First-principles data

| Compound | Space group | System | Functional | Remark | Result | experiment |
|---|---|---|---|---|---|---|
| B2 ruthenium aluminide | - | Pd substitutional on Ru (Pd$_{Ru}$), substituted fraction x = 1/16 | PET-OMat-S (machine-learned potential) | - | ΔE$_{sub}$ -1.04 eV | - |
| cubic indium | P4$_1$32 | - | PBEsol | - | mean density of states in a window of roughly ±0.4 eV centred on E$_F$ 0.419 states/eV per atom | - |
| orthorhombic CuV$_3$(010) surface | Cmmm | 9.7-Å-thick slab | PBEsol | - | surface energy γ 2.54 J m-2 | - |
| tetragonal CsKTe | P4/nmm | - | r2SCAN | - | cell volume per atom 47.9 A^3/atom | - |
| Ba2AgSbO6 | I4/m | (100) surface, 11.2 Å film | r²SCAN+D4 | - | E$_{vac}$ − E$_{VBM}$ 5.83 eV | - |
| Y2Ga3Al3 | R-3m | - | r2SCAN | - | lattice constant a 6.191 Å; c 27.89 Å | - |
| Ti3Cu4Si2 | P-62m | (10-10) surface, 10.5 Å film | r2SCAN | - | mean density of states in a window of roughly ±0.2 eV centred on E$_F$ 0.584 states/eV per atom | - |
| tetragonal LiRbTe | P4/nmm | - | PET-OMat-S (machine-learned potential) | - | c$_{44}$ 8.48 GPa; Poisson's ratio (Voigt–Reuss–Hill average) 0.251; polycrystalline longitudinal sound velocity 2.928 km/s; transverse sound velocity v$_t$ of the polycrystalline aggregate 1.688 km/s; θ$_D$ from elastic constants 174.1 K | - |
| tetragonal Be$_2$SSe | I$\bar{4}$2d | As substitutional on S (As$_{S}$), substituted fraction x = 1/8 | r2SCAN | - | ΔE$_{sub}$ 3.15 eV | - |
| Sr2AsPF2 | Pm | - | optB88-vdW | - | calculated energy band gap 0.00 eV | - |
| tetragonal Al$_2$PdZr$_2$(100) surface | P4/mbm | 19.4-Å-thick slab | r2SCAN | - | WF 3.47 eV | - |
| tetragonal Ga$_4$In$_4$Mg(001) surface | I4/mmm | 4.7-Å-thick slab | PBEsol | - | average nearest-neighbor distance 2.827 Å; height difference between the highest and lowest nuclei in the film 3.138 Å; separation of the closest pair of atoms 2.674 Å | - |
| L21 AlCo$_2$Ta | - | Ru substitutional on Co (Ru$_{Co}$), substituted fraction x = 1/16 | PET-OMat-S (machine-learned potential) | - | ΔE$_{sub}$ -0.21 eV | - |
| monoclinic Br$_2$Nb$_6$Pd$_3$S$_{16}$ | Cm | dopants on nearby sites | r2SCAN | - | mean density of states in a window of roughly ±0.4 eV centred on E$_F$ 0.211 states/eV per atom | - |
| wurtzite-derived Mg$_2$N$_3$P | - | - | HISS | - | calculated widest band gap in the vicinity of the Fermi level 5.983 eV; calculated E$_{LUMO}$ − E$_{HOMO}$ 5.983 eV | band gap 5.3 eV (powder, N K-edge X-ray emission and absorption spectroscopy) |
| monoclinic Co$_2$Ti$_5$ | C2/c | neutral Co-on-Ti antisite defect (Co$_{Ti}$) (13-fold site), Co-rich case, periodic cell with 28 atoms | HSE06 | doubtful: it includes the strain energy of another functional's geometry | ΔE$_f$ 1.32 eV | - |
| tetragonal NbScSi(100) surface | P4/nmm | 9.6-Å-thick slab | r²SCAN+rVV10 | - | WF 3.84 eV | - |
| Zr2Pt3S5Se5 | P3m1 | neutral Se interstitial, 45-atom cell | r²SCAN+rVV10 | - | calculated widest band gap in the vicinity of the Fermi level 0.208 eV; calculated E$_{LUMO}$ − E$_{HOMO}$ 0.208 eV | - |
| orthorhombic AgBa$_2$CuLu$_2$S$_6$ | Amm2 | - | PET-MAD-S 1.6+D3(BJ) (machine-learned potential) | - | G$_H$ 34.21 GPa; Hill Young's modulus E$_H$ 86.58 GPa; highest phonon frequency at q = 0 for the cell used in the calculation 320.3 cm-1; Poisson's ratio (Voigt–Reuss–Hill average) 0.265; polycrystalline longitudinal sound velocity 4.201 km/s; transverse sound velocity v$_t$ of the polycrystalline aggregate 2.374 km/s | - |
| rhombohedral Ge$_7$Si$_6$Sn$_3$ | R3m | neutral Si vacancy (V$_{Si}$) (site 1 of 6), 48-atom cell, μ$_i$ = μ$_i$(pure element) | MACE-MPA-0 (machine-learned potential) | - | ΔE$_f$ 2.06 eV | - |
| In4AlP2Sb3 | C2 | (100) surface, 14.6 Å film | PBEsol | - | surface energy γ 0.68 J m-2 | - |
| BaScAs | P4/nmm | - | HISS | - | mean density of states in a window of roughly ±0.2 eV centred on E$_F$ 0.312 states/eV per atom | - |
| cubic AgInIrMg(110) surface | F$\bar{4}$3m | 9.1-Å-thick slab | v2-sregTM | doubtful | WF 4.33 eV | - |
| orthorhombic gallium niobate(110) surface | Pnc2 | 8.5-Å-thick slab | HSE06 | - | average nearest-neighbor distance 1.844 Å; height difference between the highest and lowest nuclei in the film 9.314 Å; separation of the closest pair of atoms 1.688 Å | - |
| tetragonal FeMgSc$_2$(110) surface | P4/mmm | 4.4-Å-thick slab | r2SCAN | - | net magnetic moment μ 0.30 μB/atom | - |
| trigonal O$_6$PbRuTe(11$\bar{2}$0) surface | P312 | 10.5-Å-thick slab | HSE03 | - | calculated energy band gap 0.76 eV | - |
| cubic perovskite praseodymium aluminate | - | - | PBEsol | - | lattice constant a 3.730 Å; ρ 6.908 g/cm³; average nearest-neighbor distance 2.020 Å; mean separation ⟨d⟩ between aluminum and its 6 closest neighbors 1.865 Å | - |
| GeBiSbTe₄ | Pm | two-dimensional crystal, 1-layer slab | rev-vdW-DF2 | doubtful | electron affinity χ 5.00 eV | - |
| tetragonal Ga$_4$La$_2$Pd$_3$Sn | P$\bar{4}$m2 | - | HSE06 | - | mean density of states in a window of roughly ±0.4 eV centred on E$_F$ 0.441 states/eV per atom | - |
| tetragonal Ge$_2$Mn | I4/mcm | Bi substitutional on Ge (Bi$_{Ge}$), substituted fraction x = 1/16 | LDA | - | mean density of states in a window of roughly ±0.4 eV centred on E$_F$ 0.729 states/eV per atom; spin polarization around the Fermi energy 11.16 %; total spin magnetic moment of the cell 10.07 Bohr magnetons; maximum local spin moment 1.376 Bohr magnetons | - |
| InSiTe3 | P-31m | sheet, 3 layers | GAM | - | m$_e$* 0.29 m_0 | - |
| Hf3ZrCN3 | Pm-3m | neutral C vacancy, 32-atom cell | r2SCAN | - | mean density of states in a window of roughly ±0.4 eV centred on E$_F$ 0.317 states/eV per atom | - |